Simulation summary

- C15 Laves phase CeIr₂: rev-vdW-DF2 lattice parameter along the a axis 7.585 angstrom; vs measured: a = 7.571 Å (C15 Cu2Mg type)
- sinoite (disilicon dinitride oxide): optB86b-vdW bulk elastic modulus 113 GPa
- C15 LaPt₂: SCAN enthalpy of formation -1.27 eV atom⁻¹
- Ca3WO6 (P21/c): LDA calculated smallest direct gap 3.40 eV
- Sm2O3 (C2/m), on the r2SCAN structure: r2SCANh (remark: 4f levels left out) calculated bandgap 5.09 eV; vs measured: Sm2O3 (B-form, C2/m): optical gap = 5.04 eV (film, 298 K, UV absorption edge)
- potassium indium sulfide (KInS₂) (C2/c): HSE06+D3 calculated smallest direct gap 3.33 eV
- α-Cs3Sb2Cl9 (P321): vdW-DF-cx enthalpy of formation -1.60 eV atom⁻¹
- Ru-Sn compound Ru₃Sn₇ (Im3̄m): vdW-DF3-opt2 volume per atom 20.9 Å3/atom; vs measured: volume = 20.46 Å³/atom (293 K, diffraction)
- rock-salt HfN (Fm-3m): HSE06 lattice parameter along the a axis 4.520 angstrom; vs measured: a = 4.518 Å (fcc)
- Ga2SnGeS6 (Fdd2): r2SCAN+rVV10, corrected for spin-orbit coupling enthalpy of formation -0.59 eV atom⁻¹
- Ba₂CuTeO₆ (C2/m): r2SCAN0 volume per atom 13.9 Å3/atom; vs measured: Ba2CuTeO6 (I4/m): volume = 13.50 Å³/atom (diffraction)
- Ca₅(BO₃)₃F (Cm): HSE06+D3 lattice parameter along the a axis 8.073 angstrom, cell length b 15.930 angstrom, lattice parameter c 3.503 angstrom, ∠(a, c) 100.72 degrees; vs measured: a = 8.129, b = 16.051, c = 3.539 Å (diffraction structure determination, on the paper's own axes)
- scheelite YLF: B3LYP (remark: without LO-TO splitting) highest phonon wavenumber at q = 0 (without LO–TO splitting) 442 1/cm; vs measured: highest zone-centre phonon = 447 cm⁻¹ (Raman)
- rhenium trichloride (ReCl₃) (R3̄m): r2SCAN0 calculated smallest direct gap 2.54 eV
- lithium trivanadate (LiV₃O₈) (P2₁/m): MS2 volume per atom 11.2 Å3/atom; vs measured: volume = 11.48 Å³/atom (diffraction)
- europium indium arsenide (EuIn₂As₂) (P6₃/mmc): r2SCAN0 Debye temperature TD 260 K
- T′-Nd2CuO4 (I4/mmm): PBEsol+U (remark: on the crystal relaxed again in that, with a U of 7 eV on Cu) electronic part of the relative permittivity (εel) 6.93
- Nb-Mn compound NbMn₂ (P6₃/mmc): r2SCAN atomization energy per atom 4.35 eV atom⁻¹
- rutile tin dioxide: r2SCAN rigidity modulus μ of the isotropic aggregate 98.4 GPa, isotropic modulus of elasticity E 255 GPa, effective isotropic Poisson ratio 0.295, C11 254 GPa, C12 174 GPa, C13 152 GPa; vs measured: shear modulus = 101.8 GPa (cassiterite (rutile structure), 298 K, isotropic average), Young's modulus = 233 GPa, Poisson's ratio = 0.29 (single crystal, Voigt-Reuss-Hill average of ultrasonic elastic constants), C11 = 261.7 GPa (single crystal), C12 = 177.2 GPa (single crystal), C13 = 155.5 GPa (cassiterite (rutile structure), 298 K)
- Ni3V2O8 (Cmce): HSE06 net magnetization 0.15 Bohr magnetons per atom
- 211 MAX phase vanadium aluminum carbide: vdW-DF3-opt2 (remark: the same as without the splitting, since it is a metal in vdW-DF3-opt2) frequency of the highest optical mode at Γ with LO–TO splitting 707 1/cm
- PbFeO(BO₃) (Pnma): rev-vdW-DF2 calculated bandgap 0.28 eV
- cubic Laves phase HfMo₂: OFR2 net magnetization 0.00 Bohr magnetons per atom
- K2Hg3Sn2S8 (Aea2): HSE06, corrected for spin-orbit coupling enthalpy of formation -0.63 eV atom⁻¹
- rock-salt silver fluoride (Fm3̄m): LAK transverse optical phonon frequency at the Γ point 184 1/cm; vs measured: zone-centre TO phonon = 5.1 THz (NaCl structure)
- delafossite cuprous ferrite: r2SCAN+U spin moment of iron 3.99 μB; vs measured: ordered moment = 4.4 μB (for Fe, by neutron diffraction)
- half-Heusler MnPtSn: B3LYP volume per atom 21.3 Å3/atom; vs measured: volume = 20.47 Å³/atom (diffraction)
- GdPd (Cmcm): r2SCAN+D4 enthalpy of formation -0.84 eV atom⁻¹; vs measured: formation enthalpy = -165 kJ/mol (by direct synthesis calorimetry)
- hexagonal cadmium selenide: r2SCAN0 (remark: without LO-TO splitting) highest phonon wavenumber at q = 0 (without LO–TO splitting) 190 1/cm
- cesium triborate (CsB₃O₅) (P2₁2₁2₁): LDA calculated bandgap 5.67 eV; vs measured: optical gap = 7.42 eV (absorption edge)
- NbS₂Cl₂ (C2/m), on the r2SCAN+rVV10 structure: CAM-B3LYP calculated smallest direct gap 5.35 eV
- tetragonal yttrium phosphate: r2SCAN atomization energy per atom 6.45 eV atom⁻¹